DFT results

| Compound | Space group | Functional | Volume [Å³/atom] | measured |
|---|---|---|---|---|
| Gd3CON | P3m1, #156 | r2SCAN | 16 | - |
| silver selenide | R-3, #148 | r2SCAN | 29 | Ag2Se (P212121): volume 19.80 Å³/atom (diffraction) |